{"compound": "NbTaN2", "space_group": "P-6, no. 174", "method": "DFT (LDA)", "remark": "doubtful: it includes the strain energy of another functional's geometry", "energy relative to the P-62m ordering [meV atom⁻¹]": -1.488}
{"compound": "InY2N3", "space_group": "P-3m1, no. 164", "system": "constrained to the Sc2InN3 lattice", "method": "DFT-PBEsol", "G_VRH [GPa]": 152.4, "Hill Young's modulus EH [GPa]": 396.2, "C11 [GPa]": 546.4, "C12 [GPa]": 221.0, "C13 [GPa]": 239.1}
{"compound": "rhombohedral perovskite potassium niobium oxide", "system": "uniaxial [0001] strain of -2%", "method": "HSE06@PBE", "calculated Eg (direct) [eV]": 5.018}
{"compound": "Nb2TaSe6", "system": "free-standing 2D crystal", "method": "DFT (r2SCAN)", "electronic DOS in a window of about ±0.2 eV centered on the Fermi energy [states/eV per atom]": 0.579}
{"compound": "CuTe2Cl", "system": "sheet, +2.4% biaxial strain in its plane", "method": "DFT (r2SCAN)", "IP [eV]": 5.32}
{"compound": "Tl2As2TiS6", "space_group": "P-3, no. 147", "method": "DFT-PBE", "remark": "doubtful", "one-third of the trace of the high-frequency dielectric tensor": 10.68, "long-wavelength index of refraction (isotropic average)": 3.269}
{"compound": "magnesium metagermanate", "space_group": "R-3, no. 148", "system": "constrained to the MgTiO3 lattice", "method": "rigid-ion Morse (force field)", "C44 [GPa]": 42.66, "Poisson's ratio νH in the Hill approximation": 0.279, "polycrystalline longitudinal elastic wave velocity vl [km/s]": 7.042, "isotropic aggregate VS [km/s]": 3.901, "Debye temperature from elastic constants [K]": 589.6, "experiment": "unstrained MgGeO3 (ilmenite structure, R-3): longitudinal speed of sound 7.97 km/s (polycrystal), transverse speed of sound 4.21 km/s (polycrystal)"}
{"compound": "B1 scandium antimonide", "method": "DFT (LDA)", "electronic DOS in a window of about ±0.2 eV centered on the Fermi energy [states/eV per atom]": 0.188, "mean Fermi velocity ⟨vF⟩ [10⁵ m/s]": 6.904}
{"compound": "Ag2InGaTe4", "space_group": "Ama2", "system": "-1% biaxial strain in the (001) plane", "method": "PET-OMAD-S (machine-learned potential)", "E_strained − E_unstrained [meV atom⁻¹]": 0.780, "mean in-plane stress σ∥ (positive = tensile) [GPa]": -0.389}
{"compound": "ZnIr2B2", "space_group": "I4/mmm, no. 139", "system": "-2.4% (001) biaxial strain", "method": "DFT-PBE", "E_strained − E_unstrained [meV atom⁻¹]": 13.18, "mean in-plane stress σ∥ (positive = tensile) [GPa]": -7.289}
{"compound": "hexagonal diamond Si", "space_group": "P63/mmc", "system": "+1% biaxial strain in the (10-10) plane", "method": "SCC-DFTB (tight binding)", "volume [Å3/atom]": 20.7, "experiment": "unstrained Si (Fd-3m): volume 20.02 Å³/atom (diffraction)"}
{"compound": "AuNaCl2", "space_group": "P3m1, no. 156", "method": "MACE-MPA-0 (machine-learned potential)", "remark": "without LO-TO splitting", "highest-frequency Γ mode without LO–TO splitting [cm^-1]": 229}
{"compound": "Bi2TiAlO6", "space_group": "Fm-3m", "method": "DFT (r2SCAN)", "remark": "doubtful", "electronic DOS in a window of about ±0.2 eV centered on the Fermi energy [states/eV per atom]": 0.341}
{"compound": "Al2GaInN4", "space_group": "P3m1, no. 156", "system": "+2% (0001) biaxial strain", "method": "HSEsol", "calculated E_gap [eV]": 2.31}
{"compound": "Mg3SeTe2", "space_group": "C2/m, no. 12", "method": "DFT (LDA)", "remark": "doubtful: the gap is so narrow that the bands may be inverted", "CBM effective mass [mₑ]": 0.22}
{"compound": "Bi2InScO6", "space_group": "R3, no. 146", "method": "DFT-PBE", "volume [Å3/atom]": 14.6}
{"compound": "Ga2In4N3As3", "space_group": "Cm, no. 8", "method": "DFT (LDA)", "volume [Å3/atom]": 19.1}
{"compound": "SiSn", "space_group": "Pmma, no. 51", "method": "optB86b-vdW", "remark": "without LO-TO splitting", "highest-frequency Γ mode without LO–TO splitting [cm^-1]": 392}
{"compound": "LISe", "space_group": "Pna21, no. 33", "system": "-3% (010) biaxial strain", "method": "DFT-PBEsol", "CBM effective mass [mₑ]": 0.21}
{"compound": "SiO2", "space_group": "I-4m2", "system": "+1.5% biaxial strain in the (100) plane", "method": "WC", "CBM effective mass [mₑ]": 0.86, "experiment": "SiO2 (amorphous): electron mass 0.5 m_e (film, tunnelling effective mass, thermally grown thin oxide, Fowler-Nordheim tunnelling)"}
{"compound": "Sn3SSe5", "space_group": "P3m1, no. 156", "method": "HSE06@PBE", "calculated Eg (direct) [eV]": 1.389, "experiment": "Sn3SSe5 (alloy, P-3m1): optical gap 1.41 eV (300 K, piezoreflectance)"}
{"compound": "CdSnO2", "space_group": "Imma", "method": "MACE-MPA-0+D3(BJ) (machine-learned potential)", "E_f [eV atom⁻¹]": -1.20}
{"compound": "Sc2AlN3", "space_group": "P-3m1", "method": "SevenNet-0 (machine-learned potential)", "volume [Å3/atom]": 10.5}
{"compound": "CoK4Si2O7", "space_group": "P-1, no. 2", "method": "PBE+U", "volume [Å3/atom]": 17.7}
{"compound": "TaNbWSi6", "space_group": "P2", "method": "DFT-PBE", "calculated E_gap [eV]": 0.00}
{"compound": "Pb3GeSSe2Te", "system": "free-standing 2D crystal", "method": "DFT-PBE", "lattice parameter along the a axis [Å]": 4.334, "cell parameter along the b axis [Å]": 8.704, "average nearest-neighbor distance [Å]": 2.755, "thickness between the outermost atoms [Å]": 3.148, "minimum first-shell coordination distance d_min of Pb [Å]": 2.797, "distance from Pb to its farthest first-shell neighbor [Å]": 3.210}
{"compound": "Ge2Si", "space_group": "Pmn21, no. 31", "system": "uniaxial [001] strain of -3%", "method": "GFN1-xTB (tight binding)", "E_strained − E_unstrained [meV atom⁻¹]": 4.796, "uniaxial normal stress (compression negative) [GPa]": -2.076}
{"compound": "VZnLi2O4", "space_group": "P-6m2, no. 187", "method": "PET-OMat-S (machine-learned potential)", "remark": "without LO-TO splitting", "highest-frequency Γ mode without LO–TO splitting [cm^-1]": 726}
{"compound": "rhombohedral bismuth triselenide", "system": "+1% (0001) biaxial strain", "method": "PBE+D3(BJ)", "lowest optical-branch frequency at the BZ center (negative for an imaginary mode) [cm^-1]": 43.24}
{"compound": "ZrHfGe2O8", "space_group": "I-4, no. 82", "system": "uniaxial [110] strain of -1.5%", "method": "DFT-PBE", "unit cell dimension c [Å]": 10.68, "D_calc [g cm⁻³]": 7.091, "average nearest-neighbor distance [Å]": 1.846, "minimum first-shell coordination distance d_min of Hf [Å]": 2.114, "distance from Hf to its farthest first-shell neighbor [Å]": 2.279, "strain averaged over the two transverse directions [%]": 0.495}
{"compound": "aluminium tantalate", "space_group": "C2/m, no. 12", "method": "DFT (LDA)", "calculated Eg (direct) [eV]": 4.337}
{"compound": "rubidium hexafluoroarsenate", "space_group": "R-3, no. 148", "method": "DFT-PBE", "D_calc [g cm⁻³]": 3.055, "average nearest-neighbor distance [Å]": 1.935}